{"formula": "altaite (lead telluride)", "case": "substitutional bismuth on the lead site, 1 in 16", "lab value": "undoped PbTe (rock salt, Fm-3m): band gap 0.19 eV (4 K, earlier experiment)", "xc": "PBE", "computed largest gap near EF [eV]": 0.663, "computed energy of the lowest unoccupied state relative to the highest occupied state [eV]": 0.000}
{"formula": "Mo2S3Se", "case": "sheet", "xc": "HSE06", "E_vac − E_VBM [eV]": 6.2}
{"formula": "Al1 Ga1 Li2 O4", "sg": "C222_1, orthorhombic", "xc": "PBE", "remark": "doubtful: it includes the strain energy of another functional's geometry", "formation energy [eV per atom]": -2.3}
{"formula": "Co1 Ni1 Si8 V2", "sg": "C2/m, monoclinic", "xc": "MACE-MPA-0 (machine-learned potential)", "average volume per atom [A^3/atom]": 14}
{"formula": "Ga4 O10 Si1 Sn1", "sg": "Amm2, orthorhombic", "case": "neutral oxygen vacancy (site 4 of 6), 48-atom cell", "xc": "PBEsol", "computed largest gap near EF [eV]": 1.572, "computed energy of the lowest unoccupied state relative to the highest occupied state [eV]": 1.572}
{"formula": "FeB-type TiSi", "sg": "Pnma", "case": "(001) surface, 10.0 Å film", "xc": "PBEsol", "D(E) averaged from about 0.2 eV below to about 0.2 eV above EF [states/eV per atom]": 0.873}
{"formula": "In1 N2 Y1", "sg": "P3m1, trigonal", "xc": "PBEsol", "orientationally averaged effective hole mass (harmonic average) [m_e]": 2.470}
{"formula": "BP", "sg": "R-3m", "case": "(11-20) surface, 9.7 Å film", "xc": "r2SCAN+D3(BJ)-ATM", "E_vac − E_VBM [eV]": 5.5}
{"formula": "(001)-oriented Pt2Mo-type VNi2 surface", "sg": "Immm, orthorhombic", "case": "11.3 Å film", "xc": "PBE", "workfunction [eV]": 4.5}
{"formula": "(111)-oriented c-silicon surface", "case": "12.6 Å film, hydrogen-capped", "xc": "r2SCAN", "conduction band minimum below the vacuum level [eV]": 3.7}
{"formula": "α-beryllium bromide", "case": "neutral beryllium vacancy, 30-atom cell, Be-rich", "xc": "rev-vdW-DF2", "E_form [eV]": 4.7}
{"formula": "Ba1 O6 Sr1 Zr2", "sg": "Fm-3m, cubic", "xc": "PBE", "computed band-gap energy [eV]": 3.2}
{"formula": "ordered Mg0.5Zn0.5Se", "sg": "P3m1, trigonal", "xc": "HSE06@PBE", "computed largest gap near EF [eV]": 2.748, "computed energy of the lowest unoccupied state relative to the highest occupied state [eV]": 2.748}
{"formula": "Cs2 Pd2 Pt1 S4", "sg": "Fmmm, orthorhombic", "xc": "LDA", "remark": "doubtful: it includes the strain energy of another functional's geometry", "alloy formation enthalpy from the Fmmm parent compounds Cs2Pt3S4 and Cs2Pd3S4 [meV/atom]": -2.579}
{"formula": "Ge1 O7 Sc2 Si1", "sg": "Cm, monoclinic", "case": "substitutional nitrogen on the oxygen site (site 3 of 5), 4.76% N", "xc": "r2SCAN", "total magnetic moment per cell [μB]": 1, "max. atomic spin moment ms [μB]": 0.580}
{"formula": "MgCdZnO3", "sg": "P3m1", "case": "(11-20) surface, 8.4 Å film", "xc": "PBE", "conduction band minimum below the vacuum level [eV]": 4.4}
{"formula": "(001)-oriented rock salt tin telluride surface", "case": "18.9 Å film", "xc": "PBEsol", "average nearest-neighbor distance [Å]": 3.000, "extent of the slab's atomic coordinates along the surface normal [Å]": 15.73, "shortest interatomic distance [Å]": 2.953}
{"formula": "WN (tungsten mononitride)", "sg": "P6_3mc, hexagonal", "xc": "PBEsol", "D(E) averaged from about 0.4 eV below to about 0.4 eV above EF [states/eV per atom]": 0.665}
{"formula": "Se1 Sn1 Te1", "sg": "P3m1, trigonal", "case": "sheet, 1 layer", "xc": "PBE+D3(BJ)", "average nearest-neighbor distance [Å]": 2.818, "vertical distance between the top and bottom atoms [Å]": 3.423, "unit-cell edge length a [Å]": 3.936}
{"formula": "TiGeSi", "sg": "Fdd2", "xc": "PBEsol", "D(E) averaged from about 0.4 eV below to about 0.4 eV above EF [states/eV per atom]": 0.358}
{"formula": "Cd1 Pb1 Se2", "sg": "P4/mmm, tetragonal", "xc": "PBEsol", "computed band-gap energy [eV]": 0.0}
{"formula": "As1 Br1 Zr1", "sg": "P3m1, trigonal", "xc": "LDA", "computed Eg (direct) [eV]": 1.554}
{"formula": "Ge2 Nb1 Ti1", "sg": "Cmmm, orthorhombic", "xc": "PBE", "average volume per atom [A^3/atom]": 17}
{"formula": "Al1 As3 Ga2", "sg": "P3m1, trigonal", "xc": "r2SCAN", "unit-cell edge length a [Å]": 4.012, "c-axis lattice parameter [Å]": 9.811}